Experiment gives AgAlTe2 (I-42d) a volume of 29.31 Å³/atom (diffraction). Within DFT-PBE, AgAlTe2 (silver aluminium telluride) (Pmc21) is found to have a volume of 31.4 Å³ per atom. Within DFT-r2SCAN, LiAsSeS (Cc) is found to have a volume of 21.1 Å³ per atom. Within HSE06+D3, Na6OSe2 (I4/mmm) is found to have a volume of 19.2 Å³ per atom. Within DFT-r2SCAN, Rb2Zr2O5 (C2/m) is found to have a volume of 19.4 Å³ per atom.